NaAg2ScCl6 (R-3), [1-100] axis strained uniaxially by -2% / DFT (r2SCAN) / mean atomic volume 23.8 Å^3/atom
ScInN2 (P4/nmm) / hybrid DFT (HSE06) / lattice parameter a 3.230 Å / lattice constant c 9.134 Å / density 6.545 g/cm^3 / average nearest-neighbor distance ⟨dNN⟩ 2.238 Å
ZnTi5 (P-6m2), in the MgTi5 lattice / WC / electronic density of states near the Fermi level (within about 0.2 eV) 1.027 states/eV per atom
COS (R3m), P = 3 GPa / HSE06+D3 (remark: without LO-TO splitting) / highest Γ-point phonon frequency 2094 cm⁻¹; vs lab value: COS (R3m): highest zone-centre phonon = 2004 cm⁻¹ (film, 65 K, infrared transmission at normal incidence)
SrCd2Br5Cl (Cm) / PET-OMAD-S (machine-learned potential) / mean atomic volume 31.8 Å^3/atom
Cd6Zn2SSe7 (P3m1) / HISS / calculated min. direct gap 2.055 eV / harmonic average of the effective mass of holes over crystal directions 0.410 m0
Ta2NbSnS8 (Pmm2) / rVV10 / mean atomic volume 21.2 Å^3/atom
Be2Cd2SeTe3 (Amm2) / DFT (PBEsol) / calculated E_gap 1.03 eV
ZrHf2NbN4 (P4/mmm) / DFT (PBEsol) (remark: without LO-TO splitting) / highest Γ-point phonon frequency 593 cm⁻¹
Mg2LaHgP3 (P6_3/mmc), [11-20] axis strained uniaxially by +1.2% / DFT (PBEsol) / lattice parameter a 4.242 Å / lattice constant c 21.04 Å / density 4.832 g/cm^3 / average nearest-neighbor distance ⟨dNN⟩ 2.609 Å / shortest La–neighbor distance in the first coordination shell 2.966 Å / maximum first-shell bond length around lanthanum 2.986 Å
HfZrBi (I4/mmm) / PET-OMAD-S (machine-learned potential) / GH 27.19 GPa / Young's modulus (Voigt–Reuss–Hill average) 74.85 GPa / second-order elastic constant C11 121.4 GPa / second-order elastic constant C12 87.46 GPa / second-order elastic constant C13 78.32 GPa / second-order elastic constant C33 190.8 GPa
BaSrCd4In2Ga2 (Amm2) / PET-OMat-S (machine-learned potential) / mean atomic volume 27.2 Å^3/atom
CoSnSi (F-43m) / hybrid DFT (HSE06) (remark: doubtful: it includes the strain energy of another functional's geometry) / enthalpy of formation 0.08 eV/atom
Mg6SeTe5 (R3) / hybrid DFT (HSE06) / calculated min. direct gap 3.163 eV
SrSiO3 (P2_12_12_1) / DFT (PBEsol) / GH 35.54 GPa / Young's modulus (Voigt–Reuss–Hill average) 89.34 GPa / ν_VRH 0.257 / polycrystalline P-wave velocity 5.294 km/s / transverse wave speed cT in a polycrystalline solid 3.028 km/s
Cd3Hg2STe4 (Imm2) / PET-OMAD-S (machine-learned potential) / GH 13.39 GPa / Young's modulus (Voigt–Reuss–Hill average) 36.42 GPa / ν_VRH 0.360 / polycrystalline P-wave velocity 3.046 km/s / transverse wave speed cT in a polycrystalline solid 1.426 km/s / ΘD (elastic) 150.1 K
CaPdH2 (R-3m) / PBEsol on HSE06 bands+SOC (remark: doubtful) / orientation-averaged electron mobility at 300 K 185.6 cm2/V·s / basal-plane electron mobility at 300 K 252.7 cm2/V·s / c-axis component of the electron mobility tensor at 300 K 51.44 cm2/V·s
Y4AsP2Se (P2/m), -0.75% biaxial strain in the (001) plane / PET-OMat-S (machine-learned potential) (remark: without LO-TO splitting) / highest Γ-point phonon frequency 298 cm⁻¹
K2NiF4-type Ca2SiO4 (I4/mmm), [110] axis strained uniaxially by +0.8% / hybrid DFT (HSE06) / calculated min. direct gap 6.962 eV
Ba2CaLaSb2 (P-4m2), in the Ba2CaScSb2 lattice / HISS / lowest Γ-point phonon frequency excluding acoustic modes (imaginary reported as negative) -87.53 cm⁻¹
CsRbNiO2 (Cmcm) / DFT-LDA / largest local magnetic moment (spin contribution) 1.086 Bohr magnetons
LaNi2Ge (R-3m) / WC / avg. Fermi velocity vF 4.059 10⁵ m/s
Cd2Be2S3Se (Amm2), P = 10 GPa / DFT (PBEsol) / static εr 9.0
VAlB (Cmcm) / DFT-LDA / mean atomic volume 10.5 Å^3/atom
Sc2ZrN3 (P-3m1) / HISS / calculated E_gap 0.00 eV
Ag2Zn4AlSi (P-6m2) / DFT (PBEsol) (remark: without LO-TO splitting) / highest Γ-point phonon frequency 297 cm⁻¹
Hf3Pt2SSe9 (P3m1), [1-100] axis strained uniaxially by +1% / hybrid DFT (HSE06) / calculated min. direct gap 1.605 eV
BaSrCdAs2 (Cmc21) / DFT (r2SCAN) (remark: without LO-TO splitting) / highest Γ-point phonon frequency 175 cm⁻¹
In4Se3 (R-3m) / optB86b-vdW / mean atomic volume 26.4 Å^3/atom
NaCl-type MgTe, P = 1 GPa / DFT (PBEsol) / mean atomic volume 25.3 Å^3/atom; vs lab value: MgTe (P63mc) at ambient pressure: volume = 32.42 Å³/atom (diffraction)
SrZnSO5 (C2/c) / HISS / calculated E_gap 4.72 eV
Mg4GeSe5 (I4/m) / vdW-DF2 / harmonic average of the effective mass of holes over crystal directions 0.289 m0